DFT results

CrTaC2 in P4/mmm was studied in MACE-MPA-0 (machine-learned potential), where its bulk elastic modulus equals 290 GPa.
Within SevenNet-l3i5 (machine-learned potential), La2GeSiO7 in Cm is found to have a bulk elastic modulus of 107 GPa.
half-Heusler ScNiSb was studied in WC, where its bulk elastic modulus equals 115 GPa.
Within MACE-MPA-0 (machine-learned potential), Ni7Au in Fm-3m (lattice fixed to that of CuNi7) is found to have a bulk elastic modulus of 288 GPa.
Hf2VC3 in P-3m1 was studied in SevenNet-l3i5 (machine-learned potential), where its bulk elastic modulus equals 254 GPa.
PtRuNi2Si4 in Pm was studied in PET-OMat-S (machine-learned potential), where its bulk elastic modulus equals 181 GPa.
NiZn2O3 in Cm was studied in SevenNet-l3i5 (machine-learned potential) (remark: not the ground state), where its bulk elastic modulus equals 107 GPa.
Within MACE-MPA-0 (machine-learned potential), ScBi2FeO6 in R3 is found to have a bulk elastic modulus of 107 GPa.
CdHgSeTe in P3m1 was studied in PBE+D3(BJ), where its bulk elastic modulus equals 46 GPa.
Within MACE-MPA-0 (machine-learned potential), Ta2WN3 in P-62m is found to have a bulk elastic modulus of 352 GPa.
Within GGA-PBE, Cr in Im-3m (remark: doubtful) is found to have a bulk elastic modulus of 262 GPa. In the lab, it shows a bulk modulus of 161.87 GPa (cubic, 298 K).
Within MACE-MPA-0 (machine-learned potential), C40 VSi2 in P6422 is found to have a bulk elastic modulus of 225 GPa. Experiment gives it a bulk modulus of 167.2 GPa (single crystal, Hill average of measured single-crystal elastic constants).
Within r²SCAN, ZrZn3 in Pm-3m is found to have a bulk elastic modulus of 106 GPa.
Within MACE-MPA-0 (machine-learned potential), tetragonal LLTO (LaLiTi2O6) is found to have a bulk elastic modulus of 190 GPa.
CoTiAl2 in P4/mmm was studied in PET-OMat-S (machine-learned potential), where its bulk elastic modulus equals 131 GPa.
NbMo in Pm-3m was studied in GGA-PBEsol, where its bulk elastic modulus equals 233 GPa.
Within PET-OMat-S (machine-learned potential), MnNi2Co in P3m1 is found to have a bulk elastic modulus of 146 GPa.
Within GGA-PBEsol, monoclinic caustic soda in P21/m is found to have a bulk elastic modulus of 27 GPa.
ScGaAlN3 in Cc was studied in SevenNet-0+D3(BJ) (machine-learned potential), where its bulk elastic modulus equals 175 GPa.
Al3Ag in Pm-3m (lattice fixed to that of Pt3Ag) was studied in EAM (force field), where its bulk elastic modulus equals 119 GPa.
Within SevenNet-0 (machine-learned potential), MgZn4S5 in R3m is found to have a bulk elastic modulus of 67 GPa.
Within MACE-MPA-0 (machine-learned potential), YNiCu in Imma is found to have a bulk elastic modulus of 95 GPa.
Al3AsSb2 in Imm2 was studied in GGA-PBE, where its bulk elastic modulus equals 54 GPa.
GeSbSe in Pnna was studied in PET-OMAD-S+D3(BJ) (machine-learned potential), where its bulk elastic modulus equals 33 GPa.